Crystal	Symmetry	System	Functional	Remark	Result	experiment
GeSi3	R3m	-	PW91	doubtful: it includes the strain energy of another functional's geometry	formation energy from the elements 0.02 eV atom⁻¹	-
KYS2	R-3m	(11-20) surface, 10.1 Å film	revPBE	-	calculated E_gap 2.11 eV	KYS2 (R-3m): optical gap = 4.01 eV (at room temperature, from photoluminescence excitation spectra, on an Eu-doped single crystal)
B2Nb	-	(11-20) thin film, around 9 angstroms thick, outermost niobium swapped out for tungsten	PBE	-	calculated E_gap 0.00 eV	-
BBeLiO3	P-1	-	PBEsol	-	atomic volume 8.5 Å³/atom	volume = 8.54 Å³/atom (293 K, diffraction)
BaHfO6SrTi	Cm	-	PW91	-	average electron effective mass 0.67 mₑ	-
Li2NbO6Ta	R3	-	LAK	-	formation energy from the elements -2.86 eV atom⁻¹	-
Ca2ClSb	P3m1	-	PBEsol	-	frequency of the lowest Γ-point optical mode (negative values denote imaginary frequencies) 75.23 cm⁻¹; one-third of the trace of the high-frequency dielectric tensor 5.667; orientationally averaged refractive index in the long-wavelength limit 2.381	-
C3HfTa2	I4/mmm	-	PBEsol	-	atomic volume 11.4 Å³/atom	-
GeCSi10	Cm	-	r2SCAN	-	calculated E_gap 0.00 eV	-
AlO4P	I-4	(1 0 0) facet, 7.6 Å thick film	PBEsol	-	average nearest-neighbor distance 1.589 Å; slab thickness between the outermost nuclei 6.782 Å; shortest interatomic distance 1.466 Å	-
ZnInAlO4	R3m	(11-20) surface, 4.9 Å film	r2SCAN+D3(BJ)	-	ionization potential 5.85 eV	-
AlGaH6	Imma	-	PET-OMat-S (machine-learned potential)	-	atomic volume 12.2 Å³/atom	-
In3SbSe10Sn4	Pm	-	revPBE	-	electronic DOS in a window of about ±0.4 eV centered on the Fermi energy 0.258 states/eV per atom	-
bcc Mo	-	(1 1 1) facet, 5.5 Å thick film	PBE	-	average nearest-neighbor distance 2.526 Å; slab thickness between the outermost nuclei 3.968 Å; shortest interatomic distance 2.502 Å	-
FeMnNi	I4mm	-	SevenNet-l3i5 (machine-learned potential)	-	formation energy from the elements -0.07 eV atom⁻¹	-
Ga3Ti	Pm-3m	-	PBEsol	-	electronic DOS in a window of about ±0.2 eV centered on the Fermi energy 0.549 states/eV per atom; Fermi velocity averaged over the Fermi surface 5.770 10⁵ m/s	-
NiSbTe4	P2/m	neutral nickel vacancy, 24-atom simulation cell, with respect to the elemental phases	PET-OMat-S (machine-learned potential)	-	energy of formation 0.83 eV	-
HfN6Ti5	C2/m	(1 0 0) facet, 13.5 Å thick film	LDA	-	electronic DOS in a window of about ±0.2 eV centered on the Fermi energy 0.398 states/eV per atom	-
As3Ga4In2P3	P3m1	magnesium substitutional on indium (next to 4 As), substitution level 1/6	PBE+D3(BJ)	doubtful	M_tot per cell 0.226 Bohr magnetons; maximum local spin moment 0.017 Bohr magnetons	-
Hf2ZrW3N6	P-6	neutral W vacancy (6-fold site), 36-atom cell, from the pure elements	PET-OMat-S (machine-learned potential)	-	energy of formation 1.52 eV	-
Al2PAs	Cm	neutral Al vacancy (site 1 of 6), 48-atom cell	PBEsol	-	mean outward NN displacement Δr around the defect -0.163 Å; greatest distance moved by any host atom 0.403 Å	-
TaCu	R-3m	(11-20) surface, 5.5 Å film	ADP (force field)	-	specific surface energy 2.23 J m⁻²	-
AlInNSb	R3m	selenium substitutional on nitrogen, 14.3% Se-doped	LDA	-	a-axis length 3.944 Å; c 19.39 Å; average distance from the impurity site to its closest neighbour 2.399 Å; relative change in volume per atom 5.399 %	-
Cd3SSe2	Cmc21	-	r2SCAN	-	a-axis length 4.282 Å; b lattice parameter 22.28 Å; c 6.975 Å; crystallographic density Dx 5.263 g cm⁻³; average nearest-neighbor distance 2.601 Å; mean S–neighbor distance (4 nearest neighbors) 2.567 Å	-